Benchmark for orthorhombic MgSiO3 perovskite

### Bulk modulus
| source | value | notes |
|---|---|---|
| SG4 | 244.3 GPa | calculated |
| rigid-ion Morse (force field) | 241 GPa | calculated |
| r2SCAN | 257 GPa | calculated |
| PBEsol | 243.6 GPa | calculated |
| r2SCAN+U | 257 GPa | calculated |
| MACE-MPA-0 (machine-learned potential) | 235.6 GPa | calculated |
| experiment | 251 GPa | orthorhombic distorted perovskite, single crystal, 300 K, single-crystal XRD in DAC |
| experiment | 246.4 GPa | perovskite (GdFeO3 type), Hill average |
| experiment | 258 GPa | perovskite, powder, static compression XRD |
| experiment | 264 GPa | Brillouin scattering |

### Shear modulus
| source | value | notes |
|---|---|---|
| PBEsol | 167.1 GPa | calculated |
| SG4 | 168.1 GPa | calculated |
| r2SCAN | 177 GPa | calculated |
| rigid-ion Morse (force field) | 121.7 GPa | calculated |
| r2SCAN+U | 177 GPa | calculated |
| MACE-MPA-0 (machine-learned potential) | 153.7 GPa | calculated |
| experiment | 184 GPa | orthorhombic perovskite |
| experiment | 184.2 GPa | bridgmanite |
| experiment | 175 GPa | orthorhombic perovskite (Pbnm), 300 K, Brillouin light scattering |
| experiment | 177 GPa | perovskite, 298 K, Brillouin scattering |